| compound | space group | system | theory | remark | volume per atom [Å3/atom] | observed |
|---|---|---|---|---|---|---|
| TaIr | P4/mmm | +1% uniaxial strain along [100] | PET-OMAD-S (machine-learned potential) | - | 16 | unstrained TaIr (Pmma): volume 15.47 Å³/atom (diffraction) |
| CuC<sub>4</sub>N<sub>2</sub>H<sub>4</sub>Cl<sub>2</sub> | C2/m | - | r²SCAN+D3(BJ) | - | 11 | volume 11.75 Å³/atom (295 K, diffraction) |
| CoPd<sub>2</sub>Al<sub>3</sub> intermetallic | P4/mmm | - | HSE06 | doubtful: it relaxed to a cell whose proportions differ from the given one's by over 8% | 14 | - |
| V2Al3 | C2/m | +2% uniaxial strain along [001] | HSE06 | - | 14 | - |
| lithium oxide Li<sub>2</sub>O | Fm-3m | ε_[110] = +1.6%, uniaxial | PET-OMAD-S (machine-learned potential) | - | 8 | unstrained Li2O (Fm-3m): volume 8.26 Å³/atom (diffraction) |
| bismuth bromide BiBr<sub>3</sub> | C2/m | (001) plane strained biaxially by +1% | rVV10 | - | 36 | unstrained BiBr3 (C2/m): volume 36.37 Å³/atom (diffraction) |
| strontium platinum tin silicide SrPtSn<sub>2</sub>Si | I4mm | - | r²SCAN+rVV10 | - | 23 | - |
| cesium potassium bismuth fluoride CsK<sub>2</sub>BiF<sub>6</sub> | R3 | at 6 gigapascals | HSE06 | - | 18 | - |
| IrRhPt<sub>10</sub> intermetallic | I4/mmm | at 4.5 gigapascals | SG4 | - | 15 | - |
| chalcopyrite CdGeAs2 | I-42d | at 2 GPa | PET-MAD-S 1.6+D3(BJ) (machine-learned potential) | - | 24 | - |
| scandium gallium nitride Sc<sub>6</sub>Ga<sub>2</sub>N | Fm-3m | (001) plane strained biaxially by +0.5% | r2SCAN | - | 19 | - |
| ZrRuNiGa intermetallic | F-43m | - | optB88-vdW | - | 15 | - |